Ge2Ti2W (space group P4/mbm) by HSEsol -> N(E) within ~0.2 eV of E_F 0.253 states/eV per atom
CdMg4SeTe4 (space group Imm2) by DFT-PBEsol -> effective mass of electrons 0.16 mₑ
C2N2S (space group Cmce) by mTASK -> theoretical minimum direct energy gap 5.105 eV
C7H8O2Te (space group P-1) by rVV10 -> cell volume per atom 11 Å³ per atom
AlHfLaO5 (space group C2/c) by DFT-PBEsol -> directionally averaged hole effective mass (harmonic mean) 2.538 mₑ, median optical transition energy 8.807 eV
Mn2Se6Ti (space group P-3m1), under 2 GPa by DFT-HSE06 -> theoretical band-gap energy 0.0 eV
Bi2S3 (space group R-3c) by DFT-r2SCAN -> Voigt–Reuss–Hill shear modulus 9.45 GPa, isotropic Young's modulus in the Voigt–Reuss–Hill (VRH) scheme 26.68 GPa, elastic stiffness constant C11 56.59 GPa, elastic stiffness constant C12 47.97 GPa, elastic stiffness constant C13 44.50 GPa [experiment: Bi2S3 (Pnma): Young's modulus 41.5 GPa]
tetragonal CHN by DFT (LDA) (remark: without LO-TO splitting) -> highest Γ-point phonon frequency 2920 cm^-1
CInNbTa (space group P-3m1), same cell size and shape as NbVInC by DFT-PBEsol -> theoretical band-gap energy 0.0 eV
Ru4Si6Y (space group I-42m) by DFT-HSE06 (remark: doubtful: it includes the strain energy of another functional's geometry) -> heat of formation -0.7 eV per atom
Mo6NbTa2 (space group C2/m) by DFT-HSE06 -> theoretical band-gap energy 0.0 eV
Hg8Pt (space group I4/mmm) by DFT (LDA) -> N(E) within ~0.2 eV of E_F 0.452 states/eV per atom
Cs2HfNa2Se4 (space group C222) by PBE0 -> theoretical minimum direct energy gap 4.298 eV
InLiO2 (space group P6_3/mmc) by SCAN (remark: doubtful) -> directionally averaged hole effective mass (harmonic mean) 1.793 mₑ
Ge2TaVZr2 (space group Immm) by DFT-HSE06 -> compression modulus 163 GPa
Ta4Nb3 (space group P6/mmm) by vdW-DF-cx -> theoretical band-gap energy 0.0 eV